Calculated properties

We ran DFT-HSE06 on high-pressure clinoenstatite (magnesium metasilicate) ((001) biaxial strain, ε = -1.5%) and found that its maximum first-shell bond length around oxygen is 1.676 Å and its lattice strain Δd/d0 of the (001) planes is 0.535 %.
We ran PET-MAD-S 1.6+D3(BJ) (machine-learned potential) on ordered AlGaTe0.5S0.5Se2 [No. 6] and found that its B0 is 40 GPa.
We ran DFT-r2SCAN on K2NiF4-type barium orthostannate and found that its static εr is 17.
We ran DFT-HSE06 on AlB2-type titanium diboride [No. 191] and found that its density of states N(E) averaged over approximately EF ± 0.4 eV is 0.114 states/eV per atom.
We ran GFN1-xTB (tight binding) on Al3P2As [No. 119] ((001) biaxial strain, ε = +2%) and found that its total energy per atom referenced to zero strain is 4.822 meV/atom and its mean biaxial stress (tension positive) is 1.746 GPa.
When ilmenite cadmium metastannate (uniaxial strain ∥ [11-20]: -1.5%) is calculated with evGW0@r2SCAN, the computed smallest direct gap is 2.794 eV. Experimentally, unstrained CdSnO3 (ilmenite, R-3) has a band gap of 3.07 eV.
When MgCu2SiSe4 [Pmn21] (+1.2% uniaxial strain along [010]) is calculated with DFT (LDA), the volume is 21 Å3/atom. Experiment gives unstrained MgCu2SiSe4 (Pmn21) a volume of 21.98 Å³/atom (293 K, diffraction).
We ran MACE-MPA-0+D3(BJ) (machine-learned potential) on ScZrTaO6 [No. 102] ((001) biaxial strain, ε = -1.2%) and found that its total energy per atom referenced to zero strain is 3.862 meV/atom and its mean biaxial stress (tension positive) is -4.218 GPa.
When IrGa2 [P-62m] is calculated with DFT-r2SCAN, the computed band gap is 0.0 eV.
When ordered GaSe0.75S1.25 [No. 1] ((001) biaxial strain, ε = -1.2%) is calculated with DFT-PBEsol, the lowest q = 0 optical phonon frequency ν_opt (minus sign if imaginary) is 51.14 1/cm.
When Au2Al2Se3S [Pm] is calculated with r2SCAN+D3(BJ) (remark: without LO-TO splitting), the highest Γ-point phonon frequency is 471 1/cm.
When ordered Sn0.4Ge0.6Se0.2Te0.8 [No. 160] is calculated with r2SCAN+rVV10, the volume is 28 Å3/atom.
When Pd3InCu2 [P-3m1] is calculated with DFT-PBEsol, the B0 is 154 GPa.
We ran r2SCAN+D3(BJ) on HgB2C8As8 [No. 164] and found that its crystallographic density Dx is 3.089 g/cm3, its mean NN distance is 1.684 Å, its lattice parameter a is 9.131 Å, its lattice constant c is 6.833 Å and its average first-shell bond length around the As site is 1.675 Å.
We ran DFT-PBEsol on ordered K0.5Na0.5BaBr3 [No. 146] (remark: without LO-TO splitting) and found that its highest Γ-point phonon frequency is 135 1/cm.
When LuC8 [No. 191] is calculated with DFT-PBEsol, the heat of formation is 0.0 eV per atom.
When KAgGeCl6 [No. 216] is calculated with DFT-r2SCAN, the volume is 24 Å3/atom.
We ran DFT (LDA) on Rb2AlH5 [No. 123] and found that its volume is 16 Å3/atom.
When V2Ni [No. 69] ((010) biaxial strain, ε = +1%) is calculated with DFT-HSE06, the volume is 12 Å3/atom.
When PbB2HfS6 [R-3] is calculated with DFT-HSE06 (remark: without LO-TO splitting), the highest Γ-point phonon frequency is 839 1/cm.
When CoNiB2 [Amm2] (at 12 GPa) is calculated with DFT-HSE06, the computed band gap is 0.0 eV.
We ran HSE03 on KNa2TlBr4 [P2/m] and found that its maximum phonon frequency at Γ (simulation cell) is 153.6 1/cm.
We ran PET-OMAD-S (machine-learned potential) on PbSi9 [No. 44] and found that its lowest q = 0 optical phonon frequency ν_opt (minus sign if imaginary) is 52.21 1/cm, its κl,avg (300 K) is 20.15 W/m·K and its mean phonon thermal conductivity κph at 300 K, excluding phonon-isotope scattering is 20.61 W/m·K.
We ran rigid-ion Morse (force field) on Mg3ZnSi2O8 [R-3m] (remark: without LO-TO splitting) and found that its highest Γ-point phonon frequency is 883 1/cm.